Calculated properties

formula & space group & system & method & remark & result & lab value \\
\hline
Al$_3$GaIn$_2$N$_6$ & P31m & - & r²SCAN & - & lattice parameter a 5.643 angstrom; unit-cell parameter c 5.309 angstrom; ρ$_{calc}$ 5.267 g/cm³; average nearest-neighbor distance 1.936 angstrom & - \\
Mg2CdZnSe4 & P-4m2 & +1% biaxial strain in the (110) plane & r²SCAN & - & lattice parameter a 4.175 angstrom; unit-cell parameter c 12.00 angstrom; ρ$_{calc}$ 4.306 g/cm³; average nearest-neighbor distance 2.551 angstrom; minimum first-shell distance around Cd 2.648 angstrom; maximum distance from Cd to its first-shell neighbors 2.648 angstrom & - \\
Mg$_2$BrI$_3$ & Pm & uniaxial strain ε = -1.5% along [010] & HSE06+D3 & - & lattice parameter a 6.993 angstrom; length of lattice vector b 4.023 angstrom; unit-cell parameter c 7.077 angstrom; ρ$_{calc}$ 4.247 g/cm³; average nearest-neighbor distance 2.801 angstrom; minimum first-shell distance around Mg 2.712 angstrom & - \\
CaMgSe2 & P4/mmm & - & r²SCAN & - & lattice parameter a 4.053 angstrom; unit-cell parameter c 5.736 angstrom; ρ$_{calc}$ 3.917 g/cm³; average nearest-neighbor distance 2.866 angstrom & - \\
ZrS$_3$ & P2$_1$/m & - & r²SCAN+D3(BJ) & - & lattice parameter a 5.134 angstrom; length of lattice vector b 3.633 angstrom; unit-cell parameter c 8.984 angstrom; ρ$_{calc}$ 3.744 g/cm³; average nearest-neighbor distance 2.332 angstrom; ∠(a, c) of the conventional cell 97.27 degrees & a = 5.124, b = 3.624, c = 8.98 Å (diffraction, on the paper's own axes), density = 3.82 g/cm³ \\
Mn$_2$CoFe$_3$ & P4/mmm & at 5 GPa & GGA-PBEsol & doubtful & lattice parameter a 2.422 angstrom; unit-cell parameter c 10.35 angstrom; ρ$_{calc}$ 9.198 g/cm³; average nearest-neighbor distance 2.421 angstrom; minimum first-shell distance around Fe 2.420 angstrom; maximum distance from Fe to its first-shell neighbors 2.441 angstrom & - \\
As4SiS8 & F-43m & - & r²SCAN & - & lattice parameter a 10.49 angstrom; ρ$_{calc}$ 3.358 g/cm³; average nearest-neighbor distance 2.310 angstrom; minimum first-shell distance around S 2.135 angstrom; maximum distance from S to its first-shell neighbors 2.419 angstrom & - \\
Rb2PdAsP & P21/m & +1.2% biaxial strain in the (001) plane & r²SCAN & - & lattice parameter a 6.767 angstrom; length of lattice vector b 6.191 angstrom; unit-cell parameter c 7.912 angstrom; ρ$_{calc}$ 4.207 g/cm³; average nearest-neighbor distance 2.771 angstrom; minimum first-shell distance around P 2.291 angstrom & - \\
GeSi$_3$ & P$\bar{4}$m2 & at 1.5 GPa & GGA-PBEsol & - & lattice parameter a 3.868 angstrom; unit-cell parameter c 5.460 angstrom; ρ$_{calc}$ 3.188 g/cm³; average nearest-neighbor distance 2.359 angstrom; minimum first-shell distance around Si 2.350 angstrom; maximum distance from Si to its first-shell neighbors 2.385 angstrom & - \\
HgP2 & P63/mmc & at 4 GPa & rVV10 & - & lattice parameter a 3.286 angstrom; unit-cell parameter c 13.48 angstrom; ρ$_{calc}$ 6.916 g/cm³; average nearest-neighbor distance 2.604 angstrom; minimum first-shell distance around P 2.262 angstrom; maximum distance from P to its first-shell neighbors 2.262 angstrom & - \\
BaSr2Zn & P4/mmm & - & GGA-PBEsol & - & lattice parameter a 3.955 angstrom; unit-cell parameter c 10.40 angstrom; ρ$_{calc}$ 3.856 g/cm³; average nearest-neighbor distance 3.493 angstrom & - \\
Pd$_2$Nb & C2/m & - & GGA-PBEsol & - & lattice parameter a 4.810 angstrom; length of lattice vector b 8.348 angstrom; unit-cell parameter c 2.806 angstrom; ρ$_{calc}$ 11.09 g/cm³; average nearest-neighbor distance 2.777 angstrom; mean bond length at the Pd site for 12-fold coordination 2.784 angstrom & - \\
Zn$_3$HgSe$_2$Te$_2$ & R3m & - & r²SCAN & - & lattice parameter a 4.237 angstrom; unit-cell parameter c 42.02 angstrom; ρ$_{calc}$ 6.176 g/cm³; average nearest-neighbor distance 2.553 angstrom & - \\
SrAgBi & Cmc21 & - & r²SCAN & - & lattice parameter a 4.903 angstrom; length of lattice vector b 8.486 angstrom; unit-cell parameter c 8.710 angstrom; ρ$_{calc}$ 7.414 g/cm³; average nearest-neighbor distance 3.058 angstrom; mean bond length at the Ag site for 3-fold coordination 2.835 angstrom & - \\
Mo$_2$BaK$_2$O$_8$ & R$\bar{3}$m & uniaxial strain ε = +2% along [1$\bar{1}$00] & r²SCAN & - & lattice parameter a 6.079 angstrom; unit-cell parameter c 21.33 angstrom; ρ$_{calc}$ 3.961 g/cm³; average nearest-neighbor distance 1.982 angstrom; minimum first-shell distance around K 2.673 angstrom; maximum distance from K to its first-shell neighbors 3.181 angstrom & - \\
ScAuO3 & Cmmm & - & r²SCAN & - & lattice parameter a 8.070 angstrom; length of lattice vector b 10.09 angstrom; unit-cell parameter c 3.159 angstrom; ρ$_{calc}$ 7.489 g/cm³; average nearest-neighbor distance 2.008 angstrom; mean bond length at the Sc site for 4-fold coordination 2.039 angstrom & - \\
Cu2InMnSe4 & I-42m & - & r²SCAN & - & lattice parameter a 5.731 angstrom; unit-cell parameter c 11.39 angstrom; ρ$_{calc}$ 5.438 g/cm³; average nearest-neighbor distance 2.444 angstrom & - \\
HfAuGa & F-43m & - & r²SCAN & - & lattice parameter a 6.213 angstrom; ρ$_{calc}$ 12.33 g/cm³; average nearest-neighbor distance 2.690 angstrom & - \\
Al$_2$PSb & P$\bar{4}$m2 & +2% (110) biaxial strain & r²SCAN & - & lattice parameter a 4.114 angstrom; unit-cell parameter c 5.955 angstrom; ρ$_{calc}$ 3.409 g/cm³; average nearest-neighbor distance 2.495 angstrom; minimum first-shell distance around P 2.447 angstrom; maximum distance from P to its first-shell neighbors 2.447 angstrom & - \\
Pt$_5$W & P$\bar{6}$2m & - & r²SCAN & - & lattice parameter a 4.815 angstrom; unit-cell parameter c 4.561 angstrom; ρ$_{calc}$ 21.02 g/cm³; average nearest-neighbor distance 2.753 angstrom; minimum first-shell distance around Pt 2.730 angstrom; maximum distance from Pt to its first-shell neighbors 2.805 angstrom & - \\
MgYAu2Cd2 & P-3m1 & +0.5% biaxial strain in the (0001) plane & r²SCAN & - & lattice parameter a 4.749 angstrom; unit-cell parameter c 6.537 angstrom; ρ$_{calc}$ 9.520 g/cm³; average nearest-neighbor distance 2.879 angstrom; minimum first-shell distance around Cd 2.753 angstrom; maximum distance from Cd to its first-shell neighbors 3.498 angstrom & - \\
AlMoW$_2$ & P4$_2$/mmc & - & r²SCAN & - & lattice parameter a 4.986 angstrom; unit-cell parameter c 4.917 angstrom; ρ$_{calc}$ 13.33 g/cm³; average nearest-neighbor distance 2.548 angstrom & - \\
wurtzite BeTe & P63mc & - & r²SCAN & - & lattice parameter a 3.989 angstrom; unit-cell parameter c 6.590 angstrom; ρ$_{calc}$ 4.996 g/cm³; average nearest-neighbor distance 2.449 angstrom; minimum first-shell distance around Te 2.449 angstrom; maximum distance from Te to its first-shell neighbors 2.461 angstrom & BeTe (zincblende, F-43m): density = 5.09 g/cm³ (calculated density) \\
CsBrF$_2$ & Pnnm & +0.5% (010) biaxial strain & r²SCAN & - & lattice parameter a 5.901 angstrom; length of lattice vector b 7.669 angstrom; unit-cell parameter c 4.943 angstrom; ρ$_{calc}$ 3.724 g/cm³; average nearest-neighbor distance 2.248 angstrom; minimum first-shell distance around F 1.973 angstrom & - \\